* monoclinic Cs2NiO6Rh [C2/c]: r2SCAN+U cell volume per atom 18.3 Å3/atom
* monoclinic ISV [P2_1/m]: r2SCAN+rVV10 cell volume per atom 25.6 Å3/atom
* tetragonal La5Si3 [I4/mcm]: r2SCAN meta-GGA cell volume per atom 28.2 Å3/atom; vs experimental value: volume = 28.05 Å³/atom (diffraction)
* B2 HfRu: DFT (PBE) cell volume per atom 17.1 Å3/atom; vs experimental value: volume = 16.77 Å³/atom (diffraction)